r²SCAN run on Cr₂Ir intermetallic (Fd-3m, #227), (100) surface, spin-paired calculation finished: E_surf = 3.5 J m⁻²
r²SCAN run on niobium nickel silicide Nb₄NiSi (P4/mcc, #124), (112) surface, spin-paired calculation finished: work function φ = 4.1 eV
learned potential, on a structure that it relaxed and DFT didn't run on YPdCu intermetallic (Cmcm, #63), (130) surface finished: MLIP adsorption energy of C (MLIP-relaxed structure, no DFT relaxation) = 2.915 eV, CH₃ adsorption energy from a machine learning potential (structure relaxed with that potential, not DFT) = 0.41 eV, MLIP adsorption energy of C relative to that of CH₃ (MLIP-relaxed structure, no DFT relaxation) = 2.51 eV
scattering in proportion to the density of states in r2SCAN with spin-orbit coupling run on hexagonal antiperovskite Ba₃SbN, temperature: 300, doping: 20 finished: S (n-type, 10²⁰ cm⁻³, 300 K, τ ∝ 1/DOS) = -60 uV/K, p-type Seebeck coefficient S (10²⁰ cm⁻³, 300 K, DOS-proportional scattering) = 13 uV/K
r2SCAN+rVV10 run on thallium aluminum fluoride TlAlF₄ (P4/mbm, #127) finished: cell volume per atom = 13 Å³/atom [measured: TlAlF4 (P4/mmm): volume 14.23 Å³/atom (diffraction)]
r2SCANh run on Mg₁₅ZnGa₈P₈N₃₂ (P1, #1) finished: heat of formation = -1.0 eV atom⁻¹
r2SCAN+rVV10 run on CaZrO3 (Cmcm) finished: volumetric mass density = 4.58 g cm⁻³, energy relative to competing phases = 37 meV atom⁻¹, cohesive energy = 6.96 eV atom⁻¹ [measured: CaZrO3 (perovskite type, Pnma): density 4.621 g/cm³ (X-ray cell volume)]
the study of doping limits (r2SCAN, against HSE06's band edges) run on copper indium aluminum selenide Cu₂InAlSe₄ (I-4, #82) finished: E_CBM − E_pin for n-type doping = 0.38 eV, E_F − E_V at the p-type doping limit = -0.13 eV, lower of the two doping limits, each measured into the gap from its band edge = -0.13 eV